With r2SCAN meta-GGA, we obtain for spinel MgRh2O4 (Fd-3m) (remark: without LO-TO splitting) a top zone-centre optical mode of 622 cm-1.

With r2SCAN meta-GGA, we obtain for Sr5(BO3)3Cl (C2221) (remark: without LO-TO splitting) a top zone-centre optical mode of 1305 cm-1.

Calculations on LiMgAlH6 (P321) with r2SCAN meta-GGA (remark: without LO-TO splitting) yield a top zone-centre optical mode of 1720 cm-1.

With r2SCAN meta-GGA, we obtain for pyrochlore Nd2Zr2O7 (remark: without LO-TO splitting) a top zone-centre optical mode of 752 cm-1.

Calculations on Sn3IrS8 (C2/m) with r2SCAN+rVV10 (remark: without LO-TO splitting) yield a top zone-centre optical mode of 352 cm-1.

Calculations on MgZn3Se4 (I-42m) with r2SCAN meta-GGA (remark: without LO-TO splitting) yield a top zone-centre optical mode of 295 cm-1.

Calculations on GaGeAsS (P3m1) with r2SCAN+rVV10 (remark: without LO-TO splitting) yield a top zone-centre optical mode of 333 cm-1.

With r2SCAN meta-GGA, we obtain for Ca3ZnAl4O10 (Pca21) (remark: without LO-TO splitting) a top zone-centre optical mode of 937 cm-1.

With r2SCAN+rVV10, we obtain for SnSbSe2 (P21/m) (remark: has imaginary modes; without LO-TO splitting) a top zone-centre optical mode of 207 cm-1.

With r2SCAN+U, we obtain for Rb4K2Fe2O5 (C2/m) (remark: without LO-TO splitting) a top zone-centre optical mode of 683 cm-1.

With r2SCAN+rVV10, we obtain for Ba2ZnSe3 (Pnma) (remark: without LO-TO splitting) a top zone-centre optical mode of 225 cm-1.

Calculations on ScCoGe (Pnma) with r2SCAN meta-GGA (remark: without LO-TO splitting) yield a top zone-centre optical mode of 296 cm-1.

With r2SCAN meta-GGA, we obtain for LaY3V4O16 (C222) (remark: without LO-TO splitting) a top zone-centre optical mode of 912 cm-1.

Calculations on Ba3CoScO6 (R-3c) with r2SCAN+U (remark: without LO-TO splitting) yield a top zone-centre optical mode of 587 cm-1.

Calculations on Na2Sm2Ti3O10 (I4/mmm) with r2SCAN meta-GGA (remark: has imaginary modes; without LO-TO splitting) yield a top zone-centre optical mode of 902 cm-1.

Calculations on MgZn2IrO6 (R3) with r2SCAN meta-GGA (remark: without LO-TO splitting) yield a top zone-centre optical mode of 731 cm-1.

Calculations on TaNb3(PO4)6 (R3) with r2SCAN meta-GGA (remark: has imaginary modes; without LO-TO splitting) yield a top zone-centre optical mode of 1197 cm-1.

With r2SCAN meta-GGA, we obtain for Li7TaO6 (R3) (remark: without LO-TO splitting) a top zone-centre optical mode of 757 cm-1.

With r2SCAN meta-GGA, we obtain for EuHBr (P4/nmm) (remark: without LO-TO splitting) a top zone-centre optical mode of 936 cm-1.

Calculations on δ-TaON with r2SCAN meta-GGA (remark: without LO-TO splitting) yield a top zone-centre optical mode of 793 cm-1. In experiments on TaON (P21/c), the highest zone-centre phonon is 835 cm⁻¹ (powder, Raman at ambient conditions).

With r2SCAN+rVV10, we obtain for BaIn2As2 (P2/m) (remark: without LO-TO splitting) a top zone-centre optical mode of 215 cm-1.

Calculations on Ag5CuF8 (I-4) with r2SCAN meta-GGA (remark: without LO-TO splitting) yield a top zone-centre optical mode of 438 cm-1.

Calculations on Zn2NI (Pnma) with r2SCAN meta-GGA (remark: without LO-TO splitting) yield a top zone-centre optical mode of 682 cm-1.

Calculations on La8GaAl7O24 (Pm-3m) with r2SCAN meta-GGA (remark: has imaginary modes; without LO-TO splitting) yield a top zone-centre optical mode of 797 cm-1.